Simulation summary

HSE06 gives LaSi4Ti2 (I4/mmm) (on the lattice of LaTi2Ga4) a density of states within about 0.2 eV of the Fermi level of 0.324 states/eV per atom.

rVV10 gives Ag4CuIn3 (P-6m2) (remark: doubtful) a density of states within about 0.2 eV of the Fermi level of 0.393 states/eV per atom.

HSEsol predicts that Ca4CuZn (P4/mmm) (on the lattice of Ca4AuZn) has a density of states within about 0.2 eV of the Fermi level of 0.759 states/eV per atom.

LDA gives AuNi4Sc (F-43m) a density of states within about 0.2 eV of the Fermi level of 1.021 states/eV per atom.

SCAN predicts that ZrIrNiSi2 (I-4m2) has a density of states within about 0.2 eV of the Fermi level of 0.518 states/eV per atom.

WC gives BaMgPd2Zn2 (P-3m1) (+1% biaxial strain in the (11-20) plane) a density of states within about 0.2 eV of the Fermi level of 0.404 states/eV per atom, an energy relative to the unstrained cell of 1.060 meV/atom and a mean in-plane stress, positive in tension of 0.757 GPa.

MS-PBEl predicts that A15 Nb3Si (Pm-3n) (+1% uniaxial strain along [110]) has a density of states within about 0.2 eV of the Fermi level of 1.302 states/eV per atom, an energy relative to the unstrained cell of 0.945 meV/atom and a uniaxial stress, positive in tension of 2.004 GPa.

vdW-DF2 predicts that CNbTa (P21/m) has a density of states within about 0.2 eV of the Fermi level of 0.307 states/eV per atom.

HSE06 predicts that P2TaV3 (I4mm) has a density of states within about 0.2 eV of the Fermi level of 0.434 states/eV per atom.

r2SCAN gives Zr3NiO (Cmcm) (+0.75% biaxial strain in the (010) plane) a density of states within about 0.2 eV of the Fermi level of 0.658 states/eV per atom, an energy relative to the unstrained cell of 1.683 meV/atom and a mean in-plane stress, positive in tension of 2.164 GPa.

r2SCAN+SOC predicts that Au8NbTa (Cmmm) has a density of states within about 0.2 eV of the Fermi level of 0.433 states/eV per atom.

HSE06 predicts that AuGaHgY (F-43m) (on the lattice of MgYAuGa) has a density of states within about 0.2 eV of the Fermi level of 0.326 states/eV per atom.

rSCAN predicts that Nb2AlSb3 (P-4m2) has a density of states within about 0.2 eV of the Fermi level of 0.213 states/eV per atom.

mBEEF predicts that InSc2Te (R3m) has a density of states within about 0.2 eV of the Fermi level of 0.753 states/eV per atom.

MS2 gives Lu2ZrRh (P4/mmm) a density of states within about 0.2 eV of the Fermi level of 1.034 states/eV per atom and a mean Fermi velocity of 2.897 10⁵ m/s.

AM05 gives Ag2Pt3 (P-3m1) a density of states within about 0.2 eV of the Fermi level of 0.850 states/eV per atom.

PBEsol gives AgBaGeSr (R3m) a density of states within about 0.2 eV of the Fermi level of 0.883 states/eV per atom, a mean Fermi velocity of 2.301 10⁵ m/s, a shear modulus (Hill average) of 7.81 GPa, a Young's modulus (Hill average) of 20.43 GPa, an elastic constant C11 of 50.41 GPa and an elastic constant C12 of 11.40 GPa.

HSE06 predicts that AsB3GaN3 (R3m) has a density of states within about 0.2 eV of the Fermi level of 0.034 states/eV per atom.

r2SCAN predicts that Al3Ru4Ta (Pmmm) has a density of states within about 0.2 eV of the Fermi level of 0.517 states/eV per atom.

r2SCAN+rVV10 gives NiSi2V2 (P4/mbm) (on the lattice of Ti2NiSi2) a density of states within about 0.2 eV of the Fermi level of 0.820 states/eV per atom.

LDA gives WAu2Ag (P4/mmm) a density of states within about 0.2 eV of the Fermi level of 0.589 states/eV per atom and a mean Fermi velocity of 5.203 10⁵ m/s.

GW (G0W0@PBEsol) predicts that B2 FeSi (at 12 GPa) has a density of states within about 0.2 eV of the Fermi level of 0.074 states/eV per atom.

HSE06 gives Al2Fe5 (R-3m) a density of states within about 0.2 eV of the Fermi level of 0.248 states/eV per atom, a spin polarisation near the Fermi level of -5.70 % and a largest spin moment on one atom of 3.109 μB.

WC gives Fe3Ge (Fm-3m) (-2.4% uniaxial strain along [111]) a density of states within about 0.2 eV of the Fermi level of 0.841 states/eV per atom, a mean Fermi velocity of 3.277 10⁵ m/s, a spin polarisation near the Fermi level of -24.81 % and a largest spin moment on one atom of 2.522 μB. Experimentally, unstrained Fe3Ge (Pm-3m) has an ordered moment of 2.2 μB (for Fe, by magnetisation measurements).